Calculated properties

Within rev-vdW-DF2, PbGeMo2Te6 [R3] (+3% biaxial strain in the (0001) plane) is found to have a mean atomic volume of 30.4 Å³ per atom.
half-Heusler TiPtGe [F-43m] (-1% biaxial strain in the (111) plane) was studied in PET-MAD-S 1.6 (machine-learned potential), where its mean atomic volume equals 17.3 Å³ per atom.
Experimentally, AlN (P63mc) has a volume of 10.43 Å³/atom (diffraction). rock-salt AlN was studied in PBEsol+D3(BJ), where its mean atomic volume equals 8.2 Å³ per atom.
Within PET-OMat-S (machine-learned potential), SnGe [F-43m] (at 3 GPa) (remark: without LO-TO splitting) is found to have a top zone-centre optical mode of 237 cm⁻¹.
Within GFN1-xTB (tight binding), Ga3P2As [I-4m2] is found to have a K0 of 65 GPa.
Co3Ni5B4 [#38] (-3% biaxial strain in the (001) plane) was studied in PET-OMat-S (machine-learned potential), where its mean atomic volume equals 8.4 Å³ per atom.
Experimentally, unstrained MnO2 (P42/mnm) has a volume of 9.25 Å³/atom (diffraction). beta-MnO2 (+1.5% uniaxial strain along [110]) was studied in DFT-PBEsol, where its mean atomic volume equals 9.1 Å³ per atom.
Within PET-OMat-S (machine-learned potential), CdAs2O6 [P-31m] is found to have a K0 of 128 GPa.
ordered Sn0.5Ge0.25Si0.25 [#12] (+3% biaxial strain in the (100) plane) was studied in DFT-PBE, where its mean atomic volume equals 30.0 Å³ per atom.
Within PET-OMAD-S (machine-learned potential), Cu3Hg3P4 [#215] is found to have a lowest zone-centre optic mode frequency (negative when imaginary) of -84.73 cm⁻¹.
Measurements on unstrained W0.5Mo0.5S2 (alloy, P63/mmc) find a band gap of 1.4 eV (photoluminescence at ambient conditions). Within PBE+D3(BJ), ordered W0.5Mo0.5S2 [#164] (-2% biaxial strain in the (0001) plane) is found to have a calculated band gap Eg of 0.84 eV.
Within DFT-PBE, ordered Sr0.5Ca0.5H2 [#31] (remark: doubtful) is found to have a direction-averaged hole mass mh (harmonic mean) of 2.683 m₀.
Within PET-OMat-S (machine-learned potential), ordered Ga0.5Al0.5As [#8] (+1% biaxial strain in the (001) plane) is found to have a mean atomic volume of 24.0 Å³ per atom.
K3ClI2 [#164] (+2.4% biaxial strain in the (11-20) plane, other dimensions held) was studied in DFT-r2SCAN, where its calculated band gap Eg equals 4.30 eV.
ordered RuGe0.5Si0.5 [#11] was studied in DFT-PBE, where its mean atomic volume equals 14.5 Å³ per atom.
KLaSn2O6 [#121] (-2.25% biaxial strain in the (001) plane) was studied in DFT-PBEsol (remark: doubtful), where its direction-averaged hole mass mh (harmonic mean) equals 1.400 m₀.
Within r²SCAN+rVV10, TaMo3S8 [Imm2] (-0.5% uniaxial strain along [010]) is found to have an average DOS within approximately ±0.4 eV of the Fermi level of 0.215 states/eV per atom.
Within DFT-r2SCAN, WMo3N4 [C2/m] is found to have a unit-cell edge length a of 12.41 angstrom, a lattice parameter b of 2.853 angstrom, a c-axis length of 4.952 angstrom, a theoretical density of 10.89 g/cm³, a mean distance to the closest neighbouring atom of 2.161 angstrom and a lattice parameter β (conventional cell) of 113.3 degrees.
CaSrSn2O6 [#225] was studied in RPBE (remark: doubtful: it includes the strain energy of another functional's geometry), where its ΔHf equals -1.87 eV/atom.
Experiment gives unstrained AgAsS2 (phase not stated) a smallest direct gap of 2.14 eV (293 K, photoconductivity spectral maximum). Within DFT-PBEsol, trechmannite (AgAsS2) (+2% biaxial strain in the (0001) plane, other dimensions held) is found to have a calculated min. direct gap of 1.349 eV.
Within DFT-PBEsol, rock-salt LiCl [Fm-3m] (+1% biaxial strain in the (001) plane) (remark: doubtful) is found to have a direction-averaged hole mass mh (harmonic mean) of 1.110 m₀.
ordered Mg0.25Zn0.75O [#156] (+1.6% uniaxial strain along [1-100]) was studied in DFT (LDA), where its mean atomic volume equals 11.5 Å³ per atom.
Within DFT-PBEsol, cubic BaCl2 [#225] (+0.5% uniaxial strain along [001]) (remark: doubtful) is found to have a direction-averaged hole mass mh (harmonic mean) of 1.123 m₀.
Experimentally, In0.4Ga0.6As (alloy, F-43m) has a band gap of 0.9 eV (polycrystal, direct, n-type, extrapolated to 0 K, optical absorption). Within HSE06+D3(BJ), ordered In0.4Ga0.6As [#160] is found to have a calculated band gap Eg of 0.59 eV.
Within DFT-PBE, ScAlO3 [Cm] is found to have a ΔHf of -3.14 eV/atom.
A sheet of NbSSe (+0.75% uniaxial strain in its plane, at right angles to a shortest lattice vector) was studied in DFT-PBE, where its mean distance to the closest neighbouring atom equals 2.526 angstrom, its geometric thickness (center to center of the outermost atoms) equals 3.227 angstrom, its minimum distance from Nb to its nearest neighbors equals 2.477 angstrom, its longest Nb–neighbour distance in the first coordination sphere equals 2.630 angstrom and its in-plane strain perpendicular to the loading direction equals -0.262 %.
Y2PtPdBi2 [#160] (+1.12% shear strain between [11-20] and [1-100]) was studied in DFT-PBEsol, where its mean distance to the closest neighbouring atom equals 2.860 angstrom, its minimum distance from Y to its nearest neighbors equals 2.859 angstrom and its longest Y–neighbour distance in the first coordination sphere equals 2.887 angstrom.
BaSrZr2O6 [#63] (+1.6% biaxial strain in the (001) plane) was studied in DFT-r2SCAN, where its longest O–neighbour distance in the first coordination sphere equals 2.137 angstrom and its lattice strain perpendicular to the (001) planes equals -0.983 %.
GaBS2 [#187] (-1.2% biaxial strain in the (0001) plane) was studied in rev-vdW-DF2, where its strain energy per atom equals 3.544 meV atom⁻¹ and its mean in-plane stress (negative in compression) equals -2.694 GPa.
Ni4ZnPb [#187] was studied in DFT-PBE, where its mean atomic volume equals 13.6 Å³ per atom.
Within HSE06@PBE, ordered Sn0.5Ge0.5O [#129] (+1.5% biaxial strain in the (001) plane) is found to have a calculated min. direct gap of 2.600 eV.
Within DFT-PBEsol, SnGeSi8C10 [#160] is found to have a c33 of 506.2 GPa, a c44 of 136.5 GPa and a direction-averaged hole mass mh (harmonic mean) of 0.615 m₀.